Compound	Space group	Case	Method	Remark	Magnetization M [μB/atom]	lab value
sodium ruthenium fluoride NaRuF6	C2, #5	-	optPBE-vdW	-	0.38	-
chromium indium chloride Cr2InCl6	P-31m, #162	(11-20) facet, t_film = 6.2 Å	r2SCAN	-	0.78	-
FeCuCa2O3S	-	(100)-oriented film, around 8 angstroms thick, outermost iron swapped out for aluminum	r2SCAN	-	0.31	-
intermetallic VCrFe	P4/nmm, #129	(1 0 0) facet, t_film = 7.1 Å	TM	doubtful	0.74	-
AuCrTe2	R-3m	-	r²SCAN+rVV10	-	0.75	-
yttrium iron palladium silicide YFePdSi2	I-4m2, #119	(1 0 0) facet, t_film = 9.9 Å	r2SCAN	doubtful	0.08	-
CoZrBC	-	(100)-oriented film, thickness t ≈ 10 Å (ordered-cell indices), Mn substitution at the outermost Co sites	PBEsol	-	0.23	-
intermetallic FeCoZn	I4mm, #107	(1 1 0) facet, t_film = 10.1 Å	HSE06	-	1.54	-
intermetallic MnCo3Ni3	P6_3/m, #176	-	PBEsol	-	1.30	-
plutonium tribromide	Cmcm, #63	-	LDA (VWN)	-	1.25	-
TbTi2Ga4	I4/mmm	-	r2SCAN	-	1.13	-
intermetallic TiAgAuGa	P4/nmm, #129	-	r2SCAN	-	0.29	-
vanadium(III) chloride	P-31m, #162	-	rVV10	-	0.50	-
D019 Fe3Ge	P6_3/mmc, #194	(10-11) facet, t_film = 9.0 Å	PBEsol	-	1.60	-
intermetallic CoNi2Ga	P4/mmm, #123	-	SCAN	-	0.53	-
intermetallic MnFeNiGa	F-43m, #216	-	PBEsol	-	1.00	saturation moment per atom = 0.8625 μB (5 K, SQUID magnetometry)
intermetallic Nb2Fe	I4/mmm, #139	(1 0 0) facet, t_film = 6.2 Å	HSE06	-	0.78	-
anti-ThCr2Si2-type BiGd2O2	-	-	PBEsol	-	2.80	-
vanadium selenide VSe5	Cmcm, #63	-	r²SCAN+D3(BJ)	-	0.17	-
intermetallic Rh2Co12NiPt	I4/mmm, #139	-	N12	-	1.32	-
β-uranium disilicide	P6/mmm, #191	-	mTASK	-	0.86	-
intermetallic BaIrRhCu	R3m, #160	(11-20) facet, t_film = 4.3 Å	HSE06	-	0.39	-
intermetallic Co2PdNi2	-	(10-11)-oriented film, thickness t ≈ 9 Å (ordered-cell indices), Cu substitution at the outermost Pd sites	AM05	-	0.97	-
Sc8MnFeCu6	Fmmm	-	N12	-	0.15	-